When cubic MgHfCo2 in Fm-3m is calculated with RPA@r²SCAN, the enthalpy of formation is -0.17 eV per atom.
We ran DFT-LDA on monoclinic ordered AgScTe1.5Se0.5 in Pc (remark: doubtful: it includes the strain energy of another functional's geometry) and found that its enthalpy of formation is -0.62 eV per atom.
When Fe2Pd8Ni in C2/m is calculated with MACE-MPA-0 (machine-learned potential), the enthalpy of formation is -0.06 eV per atom.
We ran r2SCAN meta-GGA on AuCuIn2O2Se2 in P-4m2 and found that its enthalpy of formation is -0.69 eV per atom.
We ran optB88-vdW on monoclinic Hf2VTe6 in C2/m and found that its enthalpy of formation is -0.64 eV per atom.
We ran PET-OMat-S (machine-learned potential) on tetragonal Sn6Si3C in I-4m2 and found that its enthalpy of formation is 0.39 eV per atom.
When triclinic CuGaCl4 in P-1 is calculated with r²SCAN+D3(BJ) (remark: doubtful: it includes the strain energy of another functional's geometry), the enthalpy of formation is -1.12 eV per atom.
When monoclinic ordered Zr0.5Ti0.5Se2 in P2/m is calculated with OFR2 (remark: doubtful: it includes the strain energy of another functional's geometry), the enthalpy of formation is -1.33 eV per atom.
When tetragonal PbZnSe2 in P4/mmm is calculated with SOGGA, the enthalpy of formation is -0.29 eV per atom.
When monoclinic K2CaMn2Te4 in Cm is calculated with r2SCAN meta-GGA, the enthalpy of formation is -1.19 eV per atom.
When tetragonal CoPtNi2Cu4 in I4mm is calculated with DFT (PBEsol), the enthalpy of formation is 0.05 eV per atom.
When FeMn3Pd3 in Cm is calculated with PET-OMat-S (machine-learned potential) (remark: not the ground state), the enthalpy of formation is -0.02 eV per atom.
When ScPd6In2 in P-62m is calculated with r²SCAN+rVV10, the enthalpy of formation is -0.62 eV per atom.
When Mg2Hg2Zn3S7 in Cm is calculated with r2SCAN meta-GGA, the enthalpy of formation is -0.94 eV per atom.
We ran WC on tetragonal Ti5WCo4 in P4/mmm (remark: doubtful: it includes the strain energy of another functional's geometry) and found that its enthalpy of formation is -0.32 eV per atom.
When trigonal ordered Ga0.5Al0.5P in P3m1 is calculated with DFT (PBEsol), the enthalpy of formation is -0.48 eV per atom.
We ran TM on orthorhombic VFeIr2 in Pmmm and found that its enthalpy of formation is -0.31 eV per atom.
We ran HSE06 hybrid DFT on ZrTa2Fe3 in P4/mmm (spins ferromagnetic) (remark: doubtful) and found that its enthalpy of formation is 0.07 eV per atom.
We ran DFT (PBEsol) on monoclinic Ba2Au6MgTl5 in Pm and found that its enthalpy of formation is -0.37 eV per atom.
We ran MS-PBEl on Sn2S2SeTe in Cm (remark: doubtful: it includes the strain energy of another functional's geometry) and found that its enthalpy of formation is -0.21 eV per atom.
We ran r2SCAN meta-GGA on tetragonal Ba2Ag4InSi3 in P-4m2 and found that its enthalpy of formation is -0.21 eV per atom.
When tetragonal V5Te2 in I4/mmm is calculated with MACE-MPA-0 (machine-learned potential) (remark: doubtful: it includes the strain energy of another functional's geometry), the enthalpy of formation is -0.12 eV per atom.
When monoclinic C5H5ClISb in P2_1/m is calculated with rVV10, the enthalpy of formation is 0.04 eV per atom.
We ran DFT (PBEsol) on B2 CuTi in Pm-3m and found that its enthalpy of formation is -0.05 eV per atom. When CuTi (P4/nmm) is measured, the formation enthalpy is -22.2 kJ/mol (powder, calorimetry).